* D022 tantalum trialuminide (I4/mmm), ε_biax = -3.6% in the (110) plane: r²SCAN D(E) averaged from about 0.2 eV below to about 0.2 eV above EF 0.117 states/eV per atom, intraband plasma frequency ωp (isotropic average) 1.772 eV, product of resistivity and electron mean free path, averaged over directions 64.27 10⁻¹⁶ Ω m², elastic strain energy 50.50 meV atom⁻¹, mean biaxial stress (tension positive) -15.42 GPa
* delafossite copper(I) aluminate (R-3m), ε_biax = +1% in the (0001) plane: rigid-ion Morse (force field) (remark: without LO-TO splitting) maximum zone-center phonon frequency (no LO-TO splitting) 934 cm⁻¹; vs measured: unstrained CuAlO2 (rhombohedral delafossite, R-3m): highest zone-centre phonon 767.2 cm⁻¹ (Raman spectroscopy)